Ag4AuSn (C2) was studied in r2SCAN, where its unit-cell edge length a equals 8.990 Å, its cell length b equals 5.032 Å, its c-axis length equals 5.660 Å, its density equals 11.33 g/cc, its average nearest-neighbor distance ⟨d_NN⟩ equals 2.910 Å and its β (conventional cell) equals 121.2 °.
Measurements on unstrained BN (zincblende, F-43m) find a density of 3.45 g/cm³ (298 K). orthorhombic BN (No. 42) (ε_biax = +2% in the (010) plane) was studied in r2SCAN+rVV10, where its unit-cell edge length a equals 2.554 Å, its cell length b equals 6.545 Å, its c-axis length equals 4.416 Å, its density equals 2.233 g/cc, its average nearest-neighbor distance ⟨d_NN⟩ equals 1.473 Å and its shortest B–neighbor distance in the first coordination shell equals 1.473 Å.
Measurements on In2Si2O7 (C2/m) find a = 6.626, b = 8.604, c = 4.707 Å (single crystal, 300 K, single-crystal X-ray diffraction, on the paper's own axes) and a density of 5.112 g/cm³. Within HSE06, thortveitite-type In2Si2O7 is found to have a unit-cell edge length a of 6.638 Å, a cell length b of 8.652 Å, a c-axis length of 4.718 Å, a density of 5.003 g/cc, an average nearest-neighbor distance ⟨d_NN⟩ of 1.715 Å and a β (conventional cell) of 102.9 °.
Measurements on Zn3MoN4 (Pmn21) find a = 6.549, b = 5.673, c = 5.311 Å (295 K, diffraction, on the paper's own axes). wurtzite-derived Zn3MoN4 (ε_biax = -3% in the (001) plane) was studied in r2SCAN, where its unit-cell edge length a equals 6.304 Å, its cell length b equals 5.454 Å, its c-axis length equals 5.420 Å, its density equals 6.204 g/cc, its average nearest-neighbor distance ⟨d_NN⟩ equals 1.905 Å and its shortest Mo–neighbor distance in the first coordination shell equals 1.851 Å.